Simulation summary

compound & space group & case & measured & theory & remark & average volume per atom [Å³/atom] \\
\hline
B2 NiAl & Pm$\bar{3}$m & -1.6% uniaxial strain along [001] & unstrained NiAl (Pm-3m): volume = 11.96 Å³/atom (diffraction) & r2SCAN & - & 11.7 \\
B2 TaRu & - & - & volume = 16.19 Å³/atom (diffraction) & PBE & - & 16.0 \\
LiF$_2$H & R$\bar{3}$m & -2% biaxial strain in the (0001) plane & - & PBE & - & 8.5 \\
Hf3S4Se2 & Cm & +0.5% biaxial strain in the (010) plane & - & SevenNet-0+D3(BJ) (machine-learned potential) & - & 22.3 \\
TiCrN$_2$ & P3m1 & +1.5% uniaxial strain along [0001] & - & PBE & - & 11.5 \\
Ti$_5$V$_3$Si$_8$ & Cmmm & +2% uniaxial strain along [001] & - & PBEsol & - & 13.6 \\
ReGe$_2$ & I4/mmm & - & - & PBE & - & 15.4 \\
Ti2CS2 & I4/mmm & - & - & rVV10 & - & 17.9 \\
ordered Sn$_{0.5}$Ge$_{0.5}$C$_3$ & P$\bar{4}$2m & at 6 GPa & - & MACE-MPA-0 (machine-learned potential) & doubtful: it relaxed to a cell whose proportions differ from the given one's by over 8% & 9.3 \\
LuTaO4 & P-4m2 & - & LuTaO4 (P2/c): volume = 11.92 Å³/atom (diffraction) & MACE-MPA-0 (machine-learned potential) & - & 11.2 \\
Ga$_6$PAs$_5$ & Cm & -0.75% biaxial strain in the (001) plane & - & MACE-MPA-0+D3(BJ) (machine-learned potential) & - & 22.1 \\
NaCl-type KBr & - & - & volume = 35.69 Å³/atom (diffraction) & r2SCAN & - & 36.1 \\
TbNi4Si & Cmmm & -1% (001) biaxial strain & - & PET-OMat-S (machine-learned potential) & - & 13.4 \\
rock-salt NaI & - & at 0.5 GPa & NaI (Fm-3m) at ambient pressure: volume = 33.90 Å³/atom (diffraction) & PBE+D3(BJ) & - & 31.9 \\
Zr2Nb6C3N5 & P3m1 & -1.5% biaxial strain in the (0001) plane & - & PET-MAD-S 1.6 (machine-learned potential) & - & 11.5 \\
rhombohedral MoS$_2$ & - & +0.75% biaxial strain in the (0001) plane & unstrained MoS2 (R3m): volume = 17.61 Å³/atom (diffraction) & PBE+D3(BJ) & - & 17.4 \\